DFT (PBEsol) gives Pb2 S1 Te1 [C2/m, No. 12] (uniaxial [001] strain of -1.5%) (remark: doubtful: the gap is so narrow that the bands may be inverted) an electron effective mass of 0.12 m0.
revPBE+D3(BJ) gives a 2D slab of gold monoiodide (remark: doubtful: it relaxed to a cell whose proportions differ from the given one's by over 8%) a hole effective mass m<sub>h</sub>* harmonically averaged over directions of 0.472 m0 and an average in-plane Young's modulus of the sheet of 23.65 N/m.
PET-OMAD-S (machine-learned potential) gives C2 Hf1 Ta1 [R-3m, No. 166] (uniaxial [1-100] strain of +1.6%) a mean atomic volume of 12 Å³/atom.
DFT-LDA gives Al1 As1 Ga2 N4 [P-4m2, No. 115] (pressure: 12 GPa) a mean atomic volume of 11 Å³/atom.
PET-OMat-S (machine-learned potential) gives ZrTiGe2 [Pmma] (+3% shear strain between [010] and [001]) an energy difference ΔE with respect to the unstrained lattice of 0.763 meV atom⁻¹ and a shear stress of 0.453 GPa.
Stillinger-Weber (force field) predicts that Cd4SSe2Te [Cm] (-1% uniaxial strain along [010]) has an energy difference ΔE with respect to the unstrained lattice of 0.627 meV atom⁻¹ and a uniaxial stress (tension positive) of -0.705 GPa.
BLYP predicts that a 2D slab of Nb1 S4 Sn1 has an E<sub>vac</sub> − E<sub>F</sub> of 5.6 eV.
PET-OMAD-S (machine-learned potential) predicts that C15 LaNi<sub>2</sub> [Fd-3m, No. 227] (-3% biaxial strain parallel to (001)) (remark: without LO-TO splitting) has a maximum zone-center phonon frequency (no LO-TO splitting) of 253 cm-1.
DFT-LDA gives C2 In2 Sr3 Zr3 [P-4m2, No. 115] a mean atomic volume of 22 Å³/atom.
PET-OMat-S (machine-learned potential) gives CoNiSb6 [C2/m] (-1% biaxial strain in the (001) plane) an energy difference ΔE with respect to the unstrained lattice of 2.367 meV atom⁻¹ and a mean in-plane stress σ<sub>∥</sub> (positive = tensile) of -1.581 GPa.
r2SCAN+D4 gives aluminum nitride (+2% biaxial strain parallel to (0001)) a mean atomic volume of 11 Å³/atom. When unstrained AlN (P63mc) is measured, the volume is 10.43 Å³/atom (diffraction).
WC predicts that tin carbide [P6<sub>3</sub>mc, No. 186] (uniaxial [1-100] strain of -1.5%) has a hole effective mass m<sub>h</sub>* harmonically averaged over directions of 0.203 m0, an energy difference ΔE with respect to the unstrained lattice of 2.624 meV atom⁻¹ and a uniaxial stress (tension positive) of -3.423 GPa.
DFT-LDA gives B2 N1 P1 [P-3m1, No. 164] a mean atomic volume of 10 Å³/atom.
PET-OMat-S (machine-learned potential) gives a 2D slab of tungsten diselenide (+2% in-plane biaxial strain) a lowest ω<sub>opt</sub>(Γ) (< 0 if imaginary) of 165.1 cm-1.
MACE-MPA-0 (machine-learned potential) gives Al1 C1 In1 O1 [P6<sub>3</sub>mc, No. 186] a lowest ω<sub>opt</sub>(Γ) (< 0 if imaginary) of 64.32 cm-1.
PW91 predicts that RbAlF4 [P4/mmm] has a computed bandgap of 7.2 eV.